Computed values

crystal	space group	case	lab value	theory	remark	result
rhombohedral Bi2Te3	R-3m	Mn substituting for Bi, 1 in 14	-	r²SCAN+D3(BJ)	-	lattice constant a 4.365 Å; lattice constant c 31.27 Å; mean distance from the doped site to its 6 nearest neighbours 2.906 Å; change in volume per atom -2.371 %
Au3SnSb2	I4/mmm, #139	Bi_Sn, site fraction 1/5	-	r²SCAN	-	lattice constant a 4.029 Å; lattice constant c 17.25 Å; mean distance from the doped site to its 6 nearest neighbours 2.942 Å; change in volume per atom 0.510 %
MnRh4AuGa2	P4/mmm, #123	-	-	PBEsol	-	lattice constant a 4.002 Å; lattice constant c 6.907 Å
NbWSe4	Pm, #6	-	-	r²SCAN+D3(BJ)	-	lattice constant a 5.859 Å; lattice constant b 3.384 Å; lattice constant c 6.676 Å; density 7.782 g/cm³; mean distance to the nearest neighbour 2.541 Å; mean distance from W to its 6 nearest neighbours 2.542 Å
HfPd14Al	P4/mmm, #123	-	-	r²SCAN	-	lattice constant a 5.555 Å; lattice constant c 7.819 Å
β-Al2TiO5	Cmcm	Pd substituting for Al, 12.5% Pd	-	HSE06	-	lattice constant a 3.614 Å; lattice constant b 9.407 Å; lattice constant c 9.808 Å; mean distance from the doped site to its 6 nearest neighbours 2.069 Å; change in volume per atom 3.148 %
Ba2TiSnO6	Pmm2, #25	H_O (site 2 of 5), with 8.33% hydrogen	-	PBEsol	-	lattice constant a 4.080 Å; lattice constant b 8.151 Å; lattice constant c 4.090 Å; mean distance from the doped site to its 2 nearest neighbours 2.132 Å; change in volume per atom 1.768 %
lanarkite-type Pb2MoO5	-	-	a = 14.217, b = 5.787, c = 7.329 Å (powder X-ray diffraction, on the paper's own axes)	HSE06	-	lattice constant a 14.33 Å; lattice constant b 5.869 Å; lattice constant c 7.451 Å
α-MoO3	Pnma	Re substituting for Mo, 25% Re	-	r²SCAN+rVV10	doubtful	lattice constant a 13.91 Å; change in volume per atom -1.684 %
Hf3Sn2S3Se7	P3m1, #156	-	-	r²SCAN+D3(BJ)	-	lattice constant a 3.741 Å; lattice constant c 30.73 Å
SrPbHf2O6	Amm2, #38	N_O (site 4 of 4), site fraction 1/18	-	HSE06	-	lattice constant a 4.143 Å; lattice constant b 8.277 Å; lattice constant c 8.199 Å; mean distance from the doped site to its 2 nearest neighbours 2.133 Å; change in volume per atom 0.342 %
Hg2SnSiAs4	I-4, #82	-	-	r²SCAN	-	lattice constant a 6.023 Å; lattice constant c 11.58 Å; density 6.703 g/cm³; mean distance to the nearest neighbour 2.477 Å; shortest distance between two atoms 2.375 Å
BaAu2O2	Fddd, #70	Sr_Ba, site fraction 1/6	-	r²SCAN	-	lattice constant a 8.469 Å; lattice constant b 8.453 Å; mean distance from the doped site to its 2 nearest neighbours 2.495 Å; change in volume per atom -1.345 %
LuH2O2Cl	Pnma	S substituting for O (site 1 of 2), 1 in 16	-	HSE06	-	lattice constant a 12.96 Å; lattice constant b 3.531 Å; lattice constant c 6.385 Å; mean distance from the doped site to its nearest neighbour 1.346 Å; change in volume per atom 4.146 %
SrI2	Pbca, #61	Cl_I (3-fold site), site fraction 1/16	-	HSE06	-	lattice constant a 7.968 Å; lattice constant b 15.48 Å; lattice constant c 8.218 Å; mean distance from the doped site to its 3 nearest neighbours 3.010 Å; change in volume per atom -1.801 %
In3N2As	P3m1, #156	Ga_In (site 1 of 6), site fraction 1/18	-	r²SCAN	-	lattice constant a 3.745 Å; lattice constant c 18.77 Å; mean distance from the doped site to its nearest neighbour 1.954 Å; change in volume per atom -1.319 %
chalcopyrite CuInS2	I-42d, #122	Li_In, with 12.5% lithium	-	r²SCAN	-	lattice constant a 5.489 Å; lattice constant c 11.10 Å; mean distance from the doped site to its 4 nearest neighbours 2.410 Å; change in volume per atom -1.476 %
BaMg2AuSi	Fmm2, #42	-	-	r²SCAN	-	lattice constant a 6.481 Å; lattice constant b 6.491 Å; lattice constant c 11.60 Å; density 5.593 g/cm³; mean distance to the nearest neighbour 2.841 Å; mean distance from Au to its 5 nearest neighbours 2.775 Å
LaPd4ZnAl2	R-3m, #166	-	-	r²SCAN	-	lattice constant a 4.268 Å; lattice constant c 26.75 Å
β-HfMo2O8	C2/c, #15	Zr_Hf, site fraction 1/4	-	r²SCAN	-	lattice constant a 11.46 Å; lattice constant b 7.891 Å; lattice constant c 7.453 Å; mean distance from the doped site to its 8 nearest neighbours 2.200 Å; change in volume per atom 0.308 %
Fe2CoGe	F-43m	Mg substituting for Co, 1 in 8	-	PBEsol	-	lattice constant a 5.665 Å; mean distance from the doped site to its 8 nearest neighbours 2.523 Å; change in volume per atom 1.763 %
PtNi2	C2/m, #12	-	-	PBEsol	-	lattice constant a 8.074 Å; lattice constant b 3.666 Å; lattice constant c 5.138 Å; density 14.32 g/cm³; mean distance to the nearest neighbour 2.531 Å; β of the conventional cell 107.7 °
stannite Cu2HgGeS4	I-42m, #121	-	a = 5.49, c = 10.55 Å (stannite, 300 K)	r²SCAN	-	lattice constant a 5.512 Å; lattice constant c 10.49 Å
Ba2ZrTiO6	Fm-3m, #225	Ti-site vanadium, site fraction 1/4	-	r²SCAN	-	lattice constant a 8.176 Å; mean distance from the doped site to its 6 nearest neighbours 1.965 Å; change in volume per atom -0.534 %
NbAs2	C2/m, #12	Mn_Nb, site fraction 1/16	-	r²SCAN	-	lattice constant a 9.351 Å; lattice constant b 3.419 Å; lattice constant c 7.836 Å; mean distance from the doped site to its 11 nearest neighbours 2.871 Å; change in volume per atom -0.325 %
Ge3Te4	-	thin film exposing the (001) face, thickness: approx. 12 Å	-	PBEsol	-	lattice constant a 3.935 Å; lattice constant b 15.40 Å; mean distance to the nearest neighbour 2.805 Å; height between the outermost atoms 10.04 Å
BeZnTe2	Pna21	-	-	HSE06	-	lattice constant a 7.161 Å; lattice constant b 8.316 Å; lattice constant c 6.834 Å; density 5.380 g/cm³; mean distance to the nearest neighbour 2.493 Å; shortest distance between two atoms 2.438 Å
RuCu3Al8	Pm-3m	-	-	r²SCAN	-	lattice constant a 5.777 Å
Pb4CdS5	Immm, #71	-	-	HSE06	-	lattice constant a 4.115 Å; lattice constant b 5.927 Å; lattice constant c 20.78 Å; density 7.218 g/cm³; mean distance to the nearest neighbour 2.847 Å; shortest distance between two atoms 2.745 Å
beta-Lu2Si2O7	-	Se_O (site 3 of 3), site fraction 1/28	-	HSE06	-	lattice constant a 6.802 Å; lattice constant b 9.083 Å; lattice constant c 4.732 Å; mean distance from the doped site to its nearest neighbour 2.181 Å; change in volume per atom 2.751 %
TbTlSe2	R-3m, #166	-	a = 4.21, c = 23.13 Å (α-NaFeO2 type); TbTlSe2 (monoclinic): density = 7.22 g/cm³ (X-ray)	PBEsol	-	lattice constant a 4.128 Å; lattice constant c 22.73 Å; density 7.740 g/cm³; mean distance to the nearest neighbour 2.957 Å; shortest distance between two atoms 2.859 Å
Hf2ZrCo4Si4	Immm	-	-	r²SCAN	-	lattice constant a 3.743 Å; lattice constant b 6.427 Å; lattice constant c 12.56 Å